At the PBEsol level, the (111) bcc Fe surface in Im-3m (4.8-Å-thick slab) shows a vacuum work function of 4.07 eV. When the (111) surface of Fe (Im-3m) is measured, the work function is 4.81 eV ((111) face).
According to r2SCAN+SOC, the (11-20) surface of AuInSn in R-3m (7.0 Å film) has a vacuum work function of 4.37 eV.
According to r2SCAN, the (110) SiTi surface in Fm-3m (9.0-Å-thick slab) has a vacuum work function of 4.59 eV.
According to PBE+D3(BJ), the (0001) Te-I surface (7.9-Å-thick slab) has a vacuum work function of 4.49 eV. Experiment gives Te (P3121) a work function of 4.95 eV.